Computed values

formula	space group	case	measured	functional	result
cubic BiAgCs2Cl6	-	-	band gap 2.5 eV (single crystal, diffuse reflectance)	DFT-HSE06	calculated band gap 2.83 eV
GaSiO3	P-31m	-	-	DD-RSH-CAM with spin-orbit coupling	calculated DD-RSH-CAM direct–fundamental gap difference Eg,dir − Eg 0.00 eV
zinc blende BiGa	F-43m	-	-	r2SCAN+rVV10	magnetic moment per atom 0.00 μ_B/atom
Al3AgAs2Te2	P-4m2	temperature: 300	-	DFT-PBEsol	lattice thermal conductivity κl parallel to c at room temperature from Boltzmann transport calculations with the PBEsol functional 1.41 W/(m K)
Al2MgSiN4(102)	I-42m	-	-	DFT-r2SCAN	γ_surf 2.41 J/m²
FeNi9Li6O20	P-1	-	-	r2SCAN+U	mass density 4.64 g cm⁻³; energy relative to competing phases 58 meV/atom
ZnBaO2	P3_121	-	-	r2SCAN+rVV10, for one domain at 0 K	absolute value of the piezoelectric charge constant d33 along the c axis 0.0 pC/N
HfCoGa2	I4mm	-	-	DFT-r2SCAN	bandwidth of hyperbolic dispersion 0.00 eV; C* (CIE L*C*h) 1; L* 76; red–green coordinate a* 1; b* component in CIE L*a*b* color space -1; minimum ħω_p over polarizations 0.94 eV
BiNi2S	P4/nmm	-	-	DFT-r2SCAN	magnetic moment per atom 0.00 μ_B/atom
Au5Pm2	Ibam	-	-	DFT-r2SCAN	average interband ε2 from 800 to 2500 nm 46.9; mean absorption cross section per unit volume of a small sphere in water at wavelengths from 700 to 1350 nm 4.8 μm² per μm³; mean absorption cross section per unit volume of a small sphere in water at wavelengths from 400 to 700 nm 22.9 μm² per μm³
Ti8C3N4	C2/m	-	-	DFT-r2SCAN	formation energy from the elements -1.51 eV atom⁻¹
Pb4SnTeS4	R3m	-	-	perturbation theory (r2SCAN)	ε∞ used in AMSET 18.4